GeSc$_2$Se$_2$Te$_2$ in Pmm2, #25, ε$_{biax}$ = +1.5% in the (010) plane; GGA-PBE; strain energy per atom: 3.644 meV/atom; average in-plane stress (tensile positive): 1.566 GPa
VZrS$_2$Se$_2$ in P$\bar{3}$m1, #164, ε$_{biax}$ = +1.5% in the (0001) plane; PBE+D3(BJ); out-of-plane strain normal to (0001): -0.720 %
ordered Ge$_{1.5}$Si$_{1.5}$N$_4$ in Imm2, #44, uniaxial strain ∥ [100]: +2.25%; PBE0@PBE; computed VBM–CBM gap: 3.85 eV
magnesium zinc oxide MgZn$_2$O$_3$ in I$\bar{4}$m2, #119, ε$_{biax}$ = -0.5% in the (100) plane; GGA-PBEsol; strain energy per atom: 0.465 meV/atom; average in-plane stress (tensile positive): -1.067 GPa
ordered Ta$_{0.5}$Nb$_{0.5}$O$_2$ in P2$_1$/c, #14; SevenNet-0 (machine-learned potential); Voigt–Reuss–Hill shear modulus: 66.67 GPa; VRH-averaged elastic modulus E: 181.1 GPa; VRH Poisson's ratio: 0.358; polycrystalline longitudinal elastic wave velocity v$_l$: 6.263 km s⁻¹; shear sound speed (polycrystalline): 2.944 km s⁻¹; Debye temperature from elastic wave velocities: 429.1 K
TiPBr in P3m1, -1% biaxial strain in the (0001) plane; PBE+D3(BJ) (remark: doubtful); ε(0): 29.0
ordered In$_{0.375}$Ga$_{0.625}$N in Pm, #6, ε$_{biax}$ = +1.5% in the (001) plane; GGA-PBEsol; distance from In to its farthest first-shell neighbor: 2.185 angstrom; out-of-plane strain normal to (001): -1.085 %
FeLa2BiO6 in R-3, +1.6% uniaxial strain along [1-100]; rSCAN; highest spin magnetic moment among all atomic sites: 4.085 Bohr magnetons
Li2SrNb2O7 in I4/mmm, +3% biaxial strain in the (001) plane; GGA-PBEsol; average volume per atom: 11.9 Å³/atom [experiment: unstrained Li2SrNb2O7 (I4/mmm): volume 11.76 Å³/atom (diffraction)]
Pd-Au compound PdAu in R$\bar{3}$m, #166, (0001) biaxial strain, ε$_∥$ = +1%, ε$_⊥$ = 0; PW91; electronic DOS in a window of about ±0.2 eV centered on the Fermi energy: 0.633 states/eV per atom; average Fermi velocity: 5.152 10⁵ m/s
B2 NbRu; GGA-PBE; average volume per atom: 16.0 Å³/atom [experiment: volume 16.14 Å³/atom (diffraction)]
SiC in Amm2, #38, ε$_{biax}$ = +1% in the (001) plane; non-SCC DFTB (tight binding); average volume per atom: 11.5 Å³/atom [experiment: unstrained SiC (24-layer polytype, R3m): volume 10.37 Å³/atom (diffraction)]
nickel antimonide Ni$_3$Sb in Pmmn, #59; DFT-LDA; electronic DOS in a window of about ±0.2 eV centered on the Fermi energy: 0.780 states/eV per atom
calcium zirconium tin oxide Ca$_2$ZrSnO$_6$ in Pmm2, #25; rigid-ion Morse (force field); average volume per atom: 13.6 Å³/atom
GeSi2O6 in C222; MACE-MPA-0+D3(BJ) (machine-learned potential); enthalpy of formation: -2.57 eV per atom
InGa$_3$As$_3$Bi in Amm2, #38, P = 3 GPa; GGA-PBEsol; distance from Ga to its farthest first-shell neighbor: 2.654 angstrom; ΔV/V: -4.604 %
barium strontium titanium oxide BaSr$_2$Ti$_3$O$_9$ in P4/mmm, #123, uniaxial strain ∥ [110]: +1.5%; DFT-LDA; computed lowest direct bandgap: 1.961 eV
Si$_{11}$C in Pm, #6; SCAN; electronic DOS in a window of about ±0.4 eV centered on the Fermi energy: 0.042 states/eV per atom
tin zinc oxide SnZnO$_2$ in Pm, #6; GGA-PBE; a-axis length: 4.940 angstrom; cell parameter along the b axis: 3.501 angstrom; unit-cell edge length c: 11.19 angstrom; crystallographic density D$_x$: 5.566 g cm⁻³; average nearest-neighbor distance: 2.082 angstrom; β (conventional cell): 91.31 deg
Pb-Bi compound PbBi in Pm$\bar{3}$m, #221; GGA-PBE; electronic DOS in a window of about ±0.2 eV centered on the Fermi energy: 0.620 states/eV per atom; average Fermi velocity: 11.09 10⁵ m/s
vanadium manganese nickel silicide VMnNiSi in F$\bar{4}$3m, #216, P = 16 GPa; DFT-LDA; electronic DOS in a window of about ±0.2 eV centered on the Fermi energy: 1.360 states/eV per atom; average Fermi velocity: 1.990 10⁵ m/s; highest spin magnetic moment among all atomic sites: 0.000 Bohr magnetons
hafnium vanadium sulfide HfVS$_4$, 2D form, -1.6% in-plane uniaxial strain perpendicular to the shortest lattice vector; GGA-PBEsol; vacuum work function: 5.73 eV
MgZn4O5 in R3m; GGA-PBE; enthalpy of formation: -1.65 eV per atom
TaNbAsP in Pmm2, #25, uniaxial strain ∥ [010]: -1.6%; GGA-PBEsol; strain energy per atom: 2.881 meV/atom; uniaxial stress (tension positive): -3.427 GPa